Computed values

GGA-PBEsol predicts that KSn2Se2S2 (P1) has an average volume per atom of 30 Å3/atom. SOGGA gives Ni3V (#59) an average volume per atom of 11 Å3/atom. Measurements on Ni3V (I4/mmm) find a volume of 11.31 Å³/atom (diffraction). rev-vdW-DF2 gives 3R-tantalum(IV) selenide (#160) an average volume per atom of 22 Å3/atom. Measurements on TaSe2 (P63/mmc) find a volume of 21.75 Å³/atom (diffraction). r²SCAN gives GePt2Sc (#63) an average volume per atom of 17 Å3/atom. HSE predicts that AsBaRu (#129) has an average volume per atom of 29 Å3/atom. PET-OMAD-S (machine-learned potential) predicts that Mg2Sr3 (#123) has an average volume per atom of 39 Å3/atom. GGA-PBEsol predicts that Pt6Cu2Zn (Fmmm) has an average volume per atom of 14 Å3/atom. MACE-MPA-0 (machine-learned potential) predicts that Al5N6Sc (#157) has an average volume per atom of 11 Å3/atom. GGA-PBEsol gives RuV2 (#164) an average volume per atom of 13 Å3/atom. GGA-PBEsol gives CuNb2Si2 (#71) an average volume per atom of 14 Å3/atom. PET-OMAD-S (machine-learned potential) predicts that F3InTl (#139) has an average volume per atom of 19 Å3/atom. GGA-PBEsol gives Ag2HfS2Se (#12) an average volume per atom of 22 Å3/atom. GGA-PBEsol gives ordered Mo3Sb0.5As0.5 (#200) an average volume per atom of 15 Å3/atom. MACE-MPA-0 (machine-learned potential) predicts that AlIr2Pt3 (#65) has an average volume per atom of 15 Å3/atom. GGA-PBEsol predicts that Al3PtTi (#156) has an average volume per atom of 17 Å3/atom. r²SCAN gives AuPd5 (#65) an average volume per atom of 15 Å3/atom. r²SCAN predicts that F3Li2MoNaO3 (#146) has an average volume per atom of 11 Å3/atom. r²SCAN predicts that As4Ca3In2 (#12) has an average volume per atom of 28 Å3/atom. PET-MAD-S 1.6 (machine-learned potential) predicts that Ag5Sc (#216) has an average volume per atom of 19 Å3/atom. GGA-PBEsol gives Ag2CCa4N (#38) an average volume per atom of 20 Å3/atom. GGA-PBEsol predicts that Ag4SSeSi2Te4 (#8) has an average volume per atom of 27 Å3/atom. HSE12 predicts that Al2In2PSb3 (#35) has an average volume per atom of 29 Å3/atom. r²SCAN gives NNiSiY (#129) an average volume per atom of 14 Å3/atom. GGA-PBEsol predicts that AsBiTe3 (#11) has an average volume per atom of 32 Å3/atom.